Calculated properties

| compound | symmetry | system | method | remark | result | measured |
|---|---|---|---|---|---|---|
| NiGd | Cmcm | - | MACE-MPA-0 (machine-learned potential) | - | V/N 21 Å³/atom | volume 20.62 Å³/atom (diffraction) |
| wurtzite CdS | P63mc | -1.6% biaxial strain in the (0001) plane | Stillinger-Weber (force field) | - | V/N 24 Å³/atom | unstrained CdS (P63mc): volume 25.12 Å³/atom (diffraction) |
| SnSi₅C₆ | Cm | (001)-plane biaxial strain: -3.6%, cell clamped out of plane | GFN1-xTB (tight binding) | - | me* 0.62 m0 | - |
| Ti₂CSn MAX phase | - | +4.5% [0001]/[11̄00] shear strain | PET-MAD-S 1.6 (machine-learned potential) | - | total energy per atom referenced to zero strain 8.340 meV/atom; shear stress component 3.887 GPa | - |
| Cu₃AgO₂ | R3̄m | - | rSCAN | doubtful: it includes the strain energy of another functional's geometry | enthalpy of formation -0.4 eV atom⁻¹ | - |
| GaIn₃Se₂S₂ | R3m | (0001) biaxial strain, ε = +0.8% | r²SCAN+D3(BJ) | - | calculated lowest direct band-gap energy E_dir 0.768 eV | - |
| Mg2SiO4 | Fd-3m | +5.4% shear strain between [001] and [110] | rigid-ion Morse (force field) | - | total energy per atom referenced to zero strain 9.446 meV/atom; shear stress component 5.780 GPa | - |
| ZnSnO3 | C2/m | +2.4% uniaxial strain along [010] | DFT (r2SCAN) | - | calculated bandgap energy 1.4 eV | ZnSnO3 (phase not stated): band gap 3.5 eV (1e+20 carriers per cm³) |
| ordered Cd₀.₅Mg₀.₅F₂ | Cmmm | - | DFT (PBEsol) | - | density 4.501 g/cc; average nearest-neighbor distance ⟨dNN⟩ 2.039 Å; unit-cell parameter a 6.955 Å; lattice parameter b 6.962 Å; lattice constant c 3.241 Å; mean Mg-site bond distance (CN = 6) 2.025 Å | - |
| PbLi₂O₂ | C2/c | - | revPBE | doubtful | hole effective mass (harmonic mean over directions) 1.605 m0 | - |
| AlInTi₄C₂ | P6̄m2 | - | PET-OMat-S (machine-learned potential) | without LO-TO splitting | highest optical phonon frequency at Γ 639 cm⁻¹ | - |
| Pt6PbSb | P4/mmm | - | vdW-DF2 | - | D(E) averaged from about 0.2 eV below to about 0.2 eV above EF 0.546 states/eV per atom | - |
| Cu2SSe | R3m | - | DFT (PBEsol) | - | density 5.423 g/cc; average nearest-neighbor distance ⟨dNN⟩ 2.241 Å; unit-cell parameter a 3.713 Å; lattice constant c 18.32 Å; mean Cu-site bond distance (CN = 4) 2.283 Å | - |
| HCrO₂ | Cmcm | - | DFT-LDA | doubtful | largest atomic spin magnetic moment 2.369 Bohr magnetons | - |
| Co₂GdGe₂ | I4/mmm | - | DFT (r2SCAN) | doubtful | DOS spin polarization near EF 12.38 % | - |
| HfTaSe₄ | P6̄m2 | - | PBE+D3(BJ) | - | enthalpy of formation -1.0 eV atom⁻¹ | - |
| MnP-type palladium monosilicide | Pnma | (001) biaxial strain, ε = +1.5% | PET-OMat-S (machine-learned potential) | - | total energy per atom referenced to zero strain 3.728 meV/atom; average in-plane stress (tensile positive) 2.622 GPa | - |
| NaNbO3 | R3c | +1.5% uniaxial strain along [0001] | DFT (PBE) | doubtful | hole effective mass (harmonic mean over directions) 2.787 m0 | - |
| NiBr2 | P-3m1 | started as C2/m | DFT-LDA | - | magnetic moment 0.7 μ_B/atom | - |
| Sb₂SSeI₂ | - | two-dimensional crystal, in-plane strain: -3%, biaxial | PBEsol+D3(BJ) | doubtful | hole effective mass (harmonic mean over directions) 0.911 m0 | - |
| W₅Ta | Cmmm | - | SevenNet-l3i5 (machine-learned potential) | - | K0 306 GPa | - |
| scandium orthotantalate (ScTaO₄) | C2/c | - | HSEsol | - | calculated bandgap energy 5.3 eV | - |
| GaPbCu₆ | Pmm2 | - | SevenNet-l3i5 (machine-learned potential) | - | enthalpy of formation 0.1 eV atom⁻¹ | - |
| MnFeCo3Ni3 | R-3m | +0.75% biaxial strain in the (0001) plane | MACE-MPA-0 (machine-learned potential) | - | V/N 11 Å³/atom | - |
| CuNi2S4 | Fd-3m | - | SevenNet-0 (machine-learned potential) | - | polycrystalline longitudinal sound velocity 5.651 km/s; polycrystalline transverse sound velocity 2.549 km/s; Debye temperature derived from elastic moduli 343.1 K | - |
| VLiCs₂O₄ | Cmc2₁ | (001) biaxial strain, ε = -1% | DFT (PBEsol) | - | total energy per atom referenced to zero strain 1.049 meV/atom; average in-plane stress (tensile positive) -0.733 GPa | - |
| GaIn₃SbP₃ | R3m | (0001)-plane biaxial strain: -1.5%, cell clamped out of plane | PET-OMAD-S (machine-learned potential) | without LO-TO splitting | highest optical phonon frequency at Γ 319 cm⁻¹ | - |
| PdPtFe₂ | P4/mmm | - | DFT (PBE) | - | V/N 14 Å³/atom | - |
| zinc blende gallium monoarsenide | F4̄3m | under uniaxial strain of -1% in the [001] direction | WC | - | V/N 23 Å³/atom | unstrained GaAs (F-43m): volume 22.59 Å³/atom (diffraction) |
| MgCuO₂ | P6̄m2 | - | PBE+D3(BJ) | - | density 3.970 g/cc; average nearest-neighbor distance ⟨dNN⟩ 1.895 Å; unit-cell parameter a 3.279 Å; lattice constant c 16.15 Å; mean first-shell distance at the O site 1.991 Å | - |
| HgBi3 | Pm-3m | - | PBE+SOC | doubtful | mean Fermi velocity ⟨vF⟩ 4.120 10⁵ m/s | - |
| In₃Ag₅Sb₄ | Pmm2 | +1.8% [001]/[010] shear strain | vdW-DF | doubtful | D(E) averaged from about 0.4 eV below to about 0.4 eV above EF 0.370 states/eV per atom | - |